Crystal  Space group  Case  experiment  Functional  Remark  Result
InSbSn  #160  -  -  GGA-PBEsol  -  electronic density of states near the Fermi level (within about 0.2 eV) 0.427 states/eV per atom; G_VRH 18.58 GPa; Hill Young's modulus EH 48.29 GPa; single-crystal elastic constant C11 58.22 GPa; single-crystal elastic constant C12 26.87 GPa; single-crystal elastic constant C13 31.89 GPa
strontium zinc oxide (SrZnO2)  #62  (100) surface, d_slab = 11.6 Å  SrZnO2 (Pnma): band gap 3.95 eV (nanostructure, optical absorption edge)  HSE06 hybrid DFT  doubtful: the cells may differ in a second way, such as a distortion that only some of them made, so their differences needn't come from the stated change  calculated VBM–CBM gap 2.52 eV
MoN6Nb2Zr3  #187  tungsten at the niobium position (W_Nb), 1 out of 8  -  r2SCAN meta-GGA  -  cell length a 3.032 angstrom; cell length c 16.79 angstrom; mean dopant–neighbour distance over the 6 closest atoms 2.166 angstrom; relative change in mean atomic volume -0.308 %
tantalum carbosulfide (Ta2CS2)  -  niobium at the tantalum position (Nb_Ta) in a sheet, 1 out of 14  -  GGA-PBEsol  -  substitution energy E_sub 0.05 eV
BaSSe2  #113  calcium at the barium position (Ca_Ba), 1 out of 8  -  GW (G0W0@HSE06)  -  calculated largest Eg near the Fermi energy 2.603 eV; calculated electronic gap between occupied and empty levels 2.603 eV
EuGaGe  #194  neutral missing europium atom (V_Eu) (site 1 of 2), relative to the pure elements, supercell of 36 atoms  -  MACE-MPA-0 (machine-learned potential)  -  formation energy E_f 2.75 eV
Mo3NbW(110) surface  #107  d_slab = 8.9 Å  -  PET-OMat-S (machine-learned potential)  -  surface energy 2.79 J m-2
TiTa2C2  C2/c  (110) surface, 4.4 Å film  -  HSE06 hybrid DFT  doubtful: it includes the strain energy of another functional's geometry  surface energy 3.40 J m-2
PS2Zr2  #166  -  -  r²SCAN+D3(BJ)  -  cell length a 3.674 angstrom; cell length c 26.72 angstrom; density 4.426 g/cm3; avg. NN distance rNN 2.577 angstrom; average interlayer distance d 8.907 angstrom
Co3Fe6Ni3Pt2  #38  -  -  r2SCAN meta-GGA  -  enthalpy of formation -0.12 eV per atom
MgP2Pd5Y  #123  -  -  GGA-PBEsol  -  calculated VBM–CBM gap 0.00 eV
Ag5Al  #123  -  -  SG4  -  electronic density of states near the Fermi level (within about 0.4 eV) 0.277 states/eV per atom
HfTa3C4  Cmmm  neutral O interstitial, 32-atom cell  -  optB88-vdW  -  electronic density of states near the Fermi level (within about 0.4 eV) 0.276 states/eV per atom
AgIn5Y  #123  -  -  HSE06 hybrid DFT  -  enthalpy of formation -0.28 eV per atom
F4HgNa2(001) surface  #12  d_slab = 10.2 Å  -  r2SCAN meta-GGA  -  surface energy 0.29 J m-2
Cu5GePt2  #55  -  -  optB88-vdW  -  electronic density of states near the Fermi level (within about 0.4 eV) 0.323 states/eV per atom